With PBE+D3, we obtain for TlHgCl$_3$ in Pnma, orthorhombic (remark: D3 may have made this false) an atomic volume of 28.2 A^3/atom.
Calculations on Pt$_2$Al$_3$ in P$\bar{3}$m1, trigonal with optB86b-vdW yield an atomic volume of 16.1 A^3/atom.
Calculations on CoB in Pnma, orthorhombic with PBE yield an atomic volume of 7.7 A^3/atom. Experiment gives it a volume of 7.86 Å³/atom (diffraction).
Calculations on Pd$_3$Pb in Pm$\bar{3}$m, cubic with RPBE yield an atomic volume of 17.9 A^3/atom. In experiments on it, the volume is 16.16 Å³/atom (diffraction).
Calculations on Cr$_{23}$C$_6$ in Fm$\bar{3}$m, cubic with revPBE yield an atomic volume of 10.2 A^3/atom. In the lab, Cr23C6 (Fm-3m) shows a volume of 10.41 Å³/atom (diffraction).
With PBE+D3, we obtain for theta-CuAl2 in I4/mcm an atomic volume of 14.3 A^3/atom. Experiment gives it a volume of 14.96 Å³/atom (diffraction).
With revPBE, we obtain for elpasolite Cs$_2$AgBiCl$_6$ an atomic volume of 35.1 A^3/atom. In experiments on it, the volume is 31.43 Å³/atom (293 K, diffraction).
Calculations on demicheleite-(I) (BiSI) with RPBE (remark: it relaxed far from the starting structure) yield an atomic volume of 49.9 A^3/atom. In the lab, it shows a volume of 29.62 Å³/atom (diffraction).
Calculations on D022 VNi3 in I4/mmm with PET-OMATPES (a learned potential that was trained on r2SCAN), at its own relaxed structure and not DFT's yield an atomic volume of 10.9 A^3/atom. In experiments on VNi3 (I4/mmm), the volume is 11.31 Å³/atom (diffraction).
Calculations on Cs$_2$HfF$_6$ in P$\bar{3}$m1, trigonal with rev-vdW-DF2 yield an atomic volume of 19.5 A^3/atom. Experimentally, it has a volume of 19.65 Å³/atom (diffraction).
With HSEsol, we obtain for orthorhombic Ag$_2$CrO$_4$ an atomic volume of 13.6 A^3/atom. In experiments on it, the volume is 13.99 Å³/atom (diffraction).
With r2SCAN+rVV10, we obtain for AlB2-type HfB$_2$ in P6/mmm, hexagonal an atomic volume of 9.8 A^3/atom. Measurements on HfB2 (P6/mmm) find a volume of 9.90 Å³/atom (diffraction).